CsCl-type NbRu: theory against experiment

Lattice constant a. Calculations give 3.171 Å with GGA-PBE, 3.114 Å with LDA, 3.159 Å with r²SCAN and 3.137 Å with GGA-PBEsol. Experiment gives 3.176 Å (β austenite, B2, high-temperature phase), 3.185 Å (β austenite, B2, high-temperature phase) and 3.184 Å (diffraction).

Volume. Calculations give 16.18 Å³/atom with revPBE, 15.44 Å³/atom with GGA-PBEsol, 15.12 Å³/atom with LDA, 15.97 Å³/atom with optB88-vdW, 15.85 Å³/atom with r2SCAN+rVV10, 15.6 Å³/atom with revTPSS, 15.73 Å³/atom with rSCAN, 15.89 Å³/atom with PET-MAD-S 1.6 (machine-learned potential), 15.96 Å³/atom with GGA-PBE, 15.79 Å³/atom with r²SCAN, 15.82 Å³/atom with optB86b-vdW, 15.76 Å³/atom with r2SCAN+SOC, 15.35 Å³/atom with LDA+SOC and 16.08 Å³/atom with BEEF-vdW. Experiment gives 16.14 Å³/atom (diffraction).